Task: estimate the DFT-PBEsol result for AgGe2As3 (No. 9).
Answer: volume 23.7 Å³ per atom

Task: estimate the MACE-MPA-0 (machine-learned potential) result for NiCoHfSc (No. 216).
Answer: volume 15.7 Å³ per atom

Task: estimate the PET-OMat-S (machine-learned potential) result for Sn2VTi5O2 (No. 38) (pressure: 3 GPa) (remark: doubtful: it relaxed to a cell whose proportions differ from the given one's by over 8%).
Answer: volume 14.8 Å³ per atom

Task: estimate the DFT (r2SCAN) result for ZnSiSbAs (I212121).
Answer: volume 24.3 Å³ per atom

Q: What does DFT (r2SCAN) give for indium antimonide?
A: The volume is 35.3 Å³ per atom.
Measurements on it find a volume of 33.85 Å³/atom (diffraction).

Q: What does DFT (LDA) give for In4Cu (No. 229)?
A: The volume is 22.8 Å³ per atom.

Task: estimate the rigid-ion Morse (force field) result for NiAs-type barium oxide (No. 194) (pressure: 16 GPa).
Answer: volume 17.3 Å³ per atom

Q: What does DFT-PBEsol give for Cu8Ag (No. 162) ([1-100] axis strained uniaxially by -0.5%)?
A: The volume is 12.0 Å³ per atom.

Task: estimate the SevenNet-l3i5+D3(BJ) (machine-learned potential) result for ZnCd4Se5 (No. 82).
Answer: volume 27.4 Å³ per atom

Q: What does r²SCAN+D3(BJ) give for C10H6Cl2N2S2 (No. 2) (pressure: 4 GPa)?
A: The volume is 10.4 Å³ per atom.
As measured, C10H6Cl2N2S2 (P-1) at ambient pressure has a volume of 12.72 Å³/atom (153 K, diffraction).

Task: estimate the DFT-PBEsol result for CuPt3Ge6 (No. 166).
Answer: volume 17.4 Å³ per atom

Task: estimate the rigid-ion Morse (force field) result for MgGe2O5 (No. 63).
Answer: volume 10.8 Å³ per atom

Task: estimate the SevenNet-l3i5+D3(BJ) (machine-learned potential) result for C2H6Cl2STe (No. 4).
Answer: volume 14.7 Å³ per atom

Task: estimate the r²SCAN+rVV10 result for TaMnSe5 (P21/m) (remark: not the ground state).
Answer: volume 21.9 Å³ per atom

Q: What does DFT-PBEsol give for Au3VTe4 (P-42m)?
A: The volume is 25.9 Å³ per atom.

Q: What does DFT (r2SCAN) give for CdBaO2 (No. 152)?
A: The volume is 19.7 Å³ per atom.
In experiments on CdBaO2 (Pnma), the volume is 16.86 Å³/atom (diffraction).

Task: estimate the DFT-PBEsol result for Co3Ni2GeSi4 (Amm2).
Answer: volume 10.9 Å³ per atom

Q: What does DFT-PBEsol give for Ir2Sb5O12 (No. 12)?
A: The volume is 13.0 Å³ per atom.

Q: What does DFT (LDA) give for InZnN (No. 129)?
A: The volume is 14.6 Å³ per atom.

Q: What does DFT (r2SCAN) give for Ba2La2ZnW2O12 (R-3)?
A: The volume is 13.6 Å³ per atom.

Q: What does DFT-PBEsol give for PbZrSn2O6 (No. 99) (pressure: 5 GPa)?
A: The volume is 13.5 Å³ per atom.

Task: estimate the DFT (r2SCAN) result for PdBaPO6 (No. 149).
Answer: volume 13.5 Å³ per atom

Task: estimate the PET-OMAD-S (machine-learned potential) result for stannous fluoride (No. 129).
Answer: volume 14.6 Å³ per atom
In experiments on SnF2 (P212121), the volume is 18.11 Å³/atom (diffraction).

Task: estimate the DFT (r2SCAN) result for Zr4HfC4N (No. 139).
Answer: volume 12.8 Å³ per atom